compound & space group & system & method & remark & result & experiment \\
\hline
Fe4B3 & C2/c & - & PBEsol & - & volume 8.3 Å³ per atom & - \\
C & Fd$\bar{3}$m, #227 & - & SCC-DFTB (tight binding) & - & calculated minimum direct energy gap 6.935 eV & smallest direct gap 7.3 eV (ultraviolet reflectance with Kramers-Kronig analysis) \\
anatase TiO$_{2}$ & I4$_{1}$/amd, #141 & under biaxial strain of +1% in the (001) plane & PBEsol+U & - & strain-induced change in total energy 2.153 meV atom⁻¹; ⟨σ$_{∥}$⟩ (tension positive) 3.027 GPa & - \\
C$_{24}$H$_{22}$N$_{2}$O$_{4}$ & P$\bar{1}$, #2 & at p = 1.5 GPa & r2SCAN+D3(BJ) & without LO-TO splitting & ω$_{max}$(Γ) 3261 1/cm & - \\
IrCu$_{2}$Ni & I4/mmm, #139 & - & PBEsol & - & a 3.606 angstrom; c 7.326 angstrom; ρ 13.18 g/cm^3; average nearest-neighbor distance ⟨d$_{NN}$⟩ 2.550 angstrom; distance from copper to the closest atom in its first coordination shell 2.550 angstrom; maximum distance from Cu to its first-shell neighbors 2.570 angstrom & - \\
SrLaZn2Si2 & P-3m1 & +2.25% biaxial strain in the (0001) plane, other dimensions held & BLYP & - & density of states within about 0.2 eV of the Fermi energy 0.404 states/eV per atom; strain-induced change in total energy 11.64 meV atom⁻¹; ⟨σ$_{∥}$⟩ (tension positive) 3.071 GPa & - \\
TiC & P6$_{3}$/mmc, #194 & - & PET-MAD-S 1.6 (machine-learned potential) & - & bulk modulus K 230 GPa & TiC (Fm-3m): bulk modulus 241 GPa (single crystal, 298 K) \\
Y$_{2}$Zn$_{2}$Cd & P4/mbm, #127 & using the Y$_{2}$Zn$_{2}$In cell parameters & PBEsol & doubtful & density of states within about 0.2 eV of the Fermi energy 1.063 states/eV per atom & - \\